We ran DFT (r2SCAN) on AlSi6 in I41/amd and found that its cell volume per atom is 21 Å^3/atom.
We ran DFT (r2SCAN) on Ti3RuGa2Ge3 in P21 and found that its cell volume per atom is 17 Å^3/atom.
When Ti2OSe2 in P21/m is calculated with r2SCAN+rVV10, the cell volume per atom is 18 Å^3/atom.
We ran r2SCAN+U on the copper iron fluoride Cu2FeF6 in P21, no. 4 and found that its cell volume per atom is 12 Å^3/atom.
We ran DFT (r2SCAN) on the strontium zinc iodide Sr2ZnI6 in P-1, no. 2 and found that its cell volume per atom is 46 Å^3/atom.
When zinc blende aluminum arsenide in F-43m, no. 216 is calculated with DFT (r2SCAN), the cell volume per atom is 23 Å^3/atom. In experiments on it, the volume is 22.67 Å³/atom (diffraction).
We ran r2SCAN+U on the nickel molybdenum oxide Ni6MoO8 in Fm-3m, no. 225 and found that its cell volume per atom is 10 Å^3/atom.
We ran DFT (r2SCAN) on InSc2Ba3NaAs2O5 in I-4m2, no. 119 and found that its cell volume per atom is 19 Å^3/atom.
When molybdenum difluoride dioxide in Pmn21, no. 31 (no spin) is calculated with r2SCAN+rVV10, the cell volume per atom is 18 Å^3/atom.
When the ruthenium silver phosphide Ru2AgP3 in Pm, no. 6 is calculated with r2SCAN+rVV10, the cell volume per atom is 15 Å^3/atom.
We ran DFT (r2SCAN) on the barium molybdenum sulfide BaMoS3 in P-1, no. 2 and found that its cell volume per atom is 24 Å^3/atom.
We ran DFT (r2SCAN) on the zirconium osmium beryllium silicide Zr3Os3BeSi2 in P-62m, no. 189 and found that its cell volume per atom is 15 Å^3/atom.
We ran r2SCAN+rVV10 on BiTeS4 in C2, no. 5 and found that its cell volume per atom is 25 Å^3/atom.
We ran r2SCAN+rVV10 on ReNaSiO6 in P2/c, no. 13 and found that its cell volume per atom is 13 Å^3/atom.
When MnFe(PO4)2 in Pmc21 is calculated with r2SCAN+U, the cell volume per atom is 11 Å^3/atom.
We ran DFT (r2SCAN) on intermetallic NiPt2Cd in P4/mmm, no. 123 and found that its cell volume per atom is 15 Å^3/atom.
When the iron aluminum germanide Fe2Al5Ge3 in Pmma, no. 51 is calculated with DFT (r2SCAN), the cell volume per atom is 17 Å^3/atom.
We ran DFT (r2SCAN) on the scandium boride Sc3B in P63/mmc, no. 194 and found that its cell volume per atom is 21 Å^3/atom.
When the lanthanum nickel selenide La2Ni2Se5 in P21/c, no. 14 is calculated with r2SCAN+rVV10, the cell volume per atom is 22 Å^3/atom.
We ran DFT (r2SCAN) on AgYOTe in P4/nmm, no. 129 and found that its cell volume per atom is 20 Å^3/atom.
We ran DFT (r2SCAN) on ordered Zr2.5Ti0.5N in Pmma, no. 51 and found that its cell volume per atom is 17 Å^3/atom.
We ran r2SCAN+rVV10 on the molybdenum manganese arsenide MoMn3As3 in Cmcm, no. 63 and found that its cell volume per atom is 16 Å^3/atom.
We ran DFT (r2SCAN) on the vanadium nickel boride VNiB in Pnma, no. 62 and found that its cell volume per atom is 9 Å^3/atom.
When the zirconium ruthenium silicide Zr4RuSi4 in C2/m, no. 12 is calculated with DFT (r2SCAN), the cell volume per atom is 17 Å^3/atom.
We ran r2SCAN+rVV10 on silicon monoselenide in P21/c, no. 14 and found that its cell volume per atom is 24 Å^3/atom.
When the lutetium nickel oxide Lu2NiO4 in Pbca, no. 61 is calculated with r2SCAN+U, the cell volume per atom is 12 Å^3/atom.
When the zinc hafnium nitride Zn4HfN4 in C2/c, no. 15 is calculated with DFT (r2SCAN), the cell volume per atom is 13 Å^3/atom.
When the yttrium indium oxide YIn3O6 in R-3, no. 148 is calculated with DFT (r2SCAN), the cell volume per atom is 13 Å^3/atom.
When Sr2MgO6S in P21, no. 4 is calculated with DFT (r2SCAN), the cell volume per atom is 14 Å^3/atom.
We ran DFT (r2SCAN) on the molybdenum nickel phosphide MoNi4P in Cmcm, no. 63 and found that its cell volume per atom is 11 Å^3/atom.
When the zinc tantalum nitride ZnTaN2 in P3m1, no. 156 is calculated with DFT (r2SCAN), the cell volume per atom is 13 Å^3/atom.
When the cadmium beryllium oxide Cd2BeO3 in P63mc, no. 186 is calculated with DFT (r2SCAN), the cell volume per atom is 12 Å^3/atom.